Calculated properties

[r²SCAN] Sc4Sb2AsP [P-3m1]: volume per atom = 23 Å³/atom
[rev-vdW-DF2] In₂GeF₄ [I4/mmm, No. 139]: volume per atom = 17 Å³/atom
[MACE-MPA-0 (machine-learned potential)] FeSi-type CrSi, under uniaxial strain of -4.5% in the [110] direction: volume per atom = 12 Å³/atom [observed: unstrained CrSi (P213): volume = 12.33 Å³/atom (diffraction)]
[BEEF-vdW] Si3C2Sn [P3m1], +0.75% biaxial strain in the (0001) plane: volume per atom = 16 Å³/atom
[PET-OMat-S+D3(BJ) (machine-learned potential)] C10H8Br2Fe [P21], at 1 GPa: volume per atom = 11 Å³/atom [observed: C10H8Br2Fe (P21) at ambient pressure: volume = 11.53 Å³/atom (100 K, diffraction)]
[GGA-PBEsol] BiAu₂In [Pmma, No. 51]: volume per atom = 24 Å³/atom
[HSE] ordered Mg₀.₅Zn₁.₅PbTe₃ [Pmm2, No. 25]: volume per atom = 35 Å³/atom
[r²SCAN] Al₂NiCo₃ [Cm, No. 8], +1.6% (100) biaxial strain: volume per atom = 12 Å³/atom
[PET-OMat-S (machine-learned potential)] PdTa [P4/nmm, No. 129], under uniaxial strain of -2% in the [100] direction: volume per atom = 17 Å³/atom
[MACE-MPA-0 (machine-learned potential)] Pd5AuIn4 [P4/mmm]: volume per atom = 18 Å³/atom
[GGA-PBEsol] V₅Ge [P6̄2m, No. 189]: volume per atom = 13 Å³/atom
[r²SCAN] Sn₅Co₂Y₄ [C2/m, No. 12], -1% (010) biaxial strain: volume per atom = 23 Å³/atom
[r²SCAN] MoRuIrO6 [P-3m1], P-3m1 order with 33% unlike pairs (remark: not the ground state): volume per atom = 10 Å³/atom
[HSE] Fe₂Sr₃O₄F₂ [I4/mmm, No. 139]: volume per atom = 14 Å³/atom
[PET-OMat-S (machine-learned potential)] GaPdRhTi [F4̄3m, No. 216]: volume per atom = 15 Å³/atom
[GGA-PBEsol] Ni₄Ru₂WNbSi₁₀ [C2, No. 5], under 4.5 GPa pressure: volume per atom = 14 Å³/atom
[r²SCAN] Al₅Ag₃ [Cm, No. 8]: volume per atom = 16 Å³/atom
[BLYP] ordered Mg₀.₅Cd₀.₅S [P4/mmm, No. 123], under 3 GPa pressure: volume per atom = 20 Å³/atom
[GGA-PBEsol] PdAuSb2 [P-3m1], at 2 GPa: volume per atom = 21 Å³/atom
[PET-OMat-S (machine-learned potential)] Ni₂MoZrSi₄ [P4mm, No. 99]: volume per atom = 14 Å³/atom
[GGA-PBEsol] RhB2 [Pmmn]: volume per atom = 9 Å³/atom
[PET-MAD-S 1.6+D3(BJ) (machine-learned potential)] PbSbSe₂I [C2/m, No. 12], under 1.5 GPa pressure: volume per atom = 31 Å³/atom
[GGA-PBEsol] AgY₂Mg [Ima2, No. 46]: volume per atom = 25 Å³/atom
[GGA-PBEsol] Co₆IrCu₂Ru₆ [Cm, No. 8], under uniaxial strain of +0.8% in the [001] direction (remark: not the ground state): volume per atom = 12 Å³/atom
[HSEsol] Pt₃Mo [R3̄m, No. 166]: volume per atom = 15 Å³/atom
[MACE-MPA-0 (machine-learned potential)] Hf₆CN₅ [C2/m, No. 12], under uniaxial strain of -0.8% in the [010] direction: volume per atom = 12 Å³/atom
[EAM (force field)] Ni₃Fe₄ [I4/mmm, No. 139], under uniaxial strain of -2.4% in the [001] direction (remark: doubtful: it relaxed to a cell whose proportions differ from the given one's by over 8%): volume per atom = 11 Å³/atom
[HSE] Al₅InP₂As₄ [P3m1, No. 156], -1.5% (0001) biaxial strain: volume per atom = 22 Å³/atom
[SOGGA] Ag₂GeS₃ [Cmc2₁, No. 36], under uniaxial strain of -1.2% in the [010] direction: volume per atom = 21 Å³/atom [observed: unstrained Ag2GeS3 (Cmc21): volume = 22.06 Å³/atom (diffraction)]
[GGA-PBEsol] In₄PtIrBa₂ [Amm2, No. 38]: volume per atom = 25 Å³/atom
[GGA-PBEsol] PtBa₂NaO₆ [P4/mmm, No. 123]: volume per atom = 14 Å³/atom
[EAM (force field)] Pd₅NiCo₆Fe₄ [P1̄, No. 2] (remark: doubtful: this method may have relaxed the cell to another structure than the given one): volume per atom = 12 Å³/atom